DFT results

Compound & Space group & System & Theory & Remark & Calculated bandgap [eV] & experimental value \\
\hline
Co3Ni2Si5 & P4/mmm & (110) surface, 7.9 Å film & r2SCAN & - & 0.00 & - \\
SnAlMn₄C₂ & P6̄m2, no. 187 & - & HSE06 & not the ground state & 0.00 & - \\
Ni₂RuW₂Si₄ (112̄0) surface & P3m1, no. 156 & 5.9 Å thick film & r2SCAN & - & 0.00 & - \\
Al₃CuRh₂ & P4/mmm, no. 123 & - & r2SCAN & - & 0.00 & - \\
H₂InCl₅ & P1, no. 1 & - & HSE06+D3(BJ) & - & 4.75 & - \\
ordered Hf₀.₅Ti₀.₅Se₂ (110) surface & Imma, no. 74 & 10.3 Å thick film & HSE06 & - & 0.98 & - \\
Hg₂MgS₃ & Cmc2₁, no. 36 & - & r²SCAN+rVV10+SOC & - & 1.07 & - \\
Sn₃InAl₄Cu₄Sc₄ & Immm, no. 71 & - & HSE06 & - & 0.00 & - \\
ordered Al₂Te₂.₅S₀.₅ & Cm, no. 8 & - & PBE0 & - & 2.87 & - \\
L1₂-ordered AgPd₃ (111) surface & - & 6.8 Å thick film & HSE06 & - & 0.00 & - \\
NbScO₄ (110) surface & C2/m, no. 12 & 7.4 Å thick film & PBEsol & - & 3.64 & bulk NbScO4 (monoclinic wolframite-type, P2/c): band gap = 4.8 eV (powder, UV-vis diffuse reflectance) \\
LiRhZn & Pm & - & r²SCAN+SOC & - & 0.00 & - \\
Fe₂Si₈As₃P₅ & P1, no. 1 & - & HSE12 & - & 1.98 & - \\
Mg2Zn2Se3Te & Cm & (010) surface, 4.2 Å film & HISS & - & 3.98 & - \\
Sn₄Pt₃ (110) surface & C2/m, no. 12 & 8.0 Å thick film & MS-PBEl & - & 0.00 & - \\
ZnSe (112̄0) surface & R3m, no. 160 & 9.9 Å thick film & HSE06 & - & 2.93 & bulk ZnSe (F-43m): band gap = 2.82 eV \\
ordered Mg₀.₄Zn₀.₆S (100) surface & Imm2, no. 44 & 3.9 Å thick film & HISS & - & 4.71 & - \\
Pd4Cu3Ga2 & - & (10-10) film, about 7 Å thick (on the ordered crystal's own axes) & HSE06 & - & 0.00 & - \\
Ga₂Fe₃ (112̄0) surface & R3̄m, no. 166 & 4.0 Å thick film & HSE06 & - & 0.00 & - \\
Mo₂C (112̄0) surface & R3̄m, no. 166 & 5.9 Å thick film & r²SCAN+SOC & - & 0.00 & bulk Mo2C (hexagonal, L'3 type, P63/mmc): band gap = 0 eV (a metal, no gap) \\
NiAu2In & I4/mmm & (100) surface, 4.0 Å film & HSE06 & - & 0.00 & - \\
Cu₂Au₃Ge (110) surface & P4/mmm, no. 123 & 8.8 Å thick film & HSE06 & - & 0.00 & - \\
In₅ZnRh₂ (001) surface & P4₂/m, no. 84 & 10.7 Å thick film & HSE03 & - & 0.00 & - \\
In₃BiSb₂Te₉ & Cm, no. 8 & - & rev-vdW-DF2 & doubtful: the gap is so narrow that the bands may be crossed or inverted & 0.03 & - \\
AlIn2Se3 & P1 & sheet, 1 layer & HSE06+D3 & - & 2.79 & - \\
IrFeTa₆ & Pm3̄, no. 200 & - & HSE06 & - & 0.00 & - \\
AlPtRuTi & P4mm, no. 99 & - & LDA & - & 0.00 & - \\
Hf₃Te₂ & I4/mmm, no. 139 & atomically thin sheet, 1-layer & HSE06+D3(BJ) & - & 0.00 & - \\
AuAgNa₂Te₂ (112̄0) surface & P6̄m2, no. 187 & 9.3 Å thick film & r2SCAN & - & 2.27 & - \\
LaB2C6 & P6/mmm & - & r2SCAN & - & 0.00 & - \\
Ti3In2Se6 & C2/m & (010) surface, 10.6 Å film & HSE06 & - & 0.00 & - \\
BiIn₅Ag₂Ni₂ & P3m1, no. 156 & - & HISS & - & 0.00 & - \\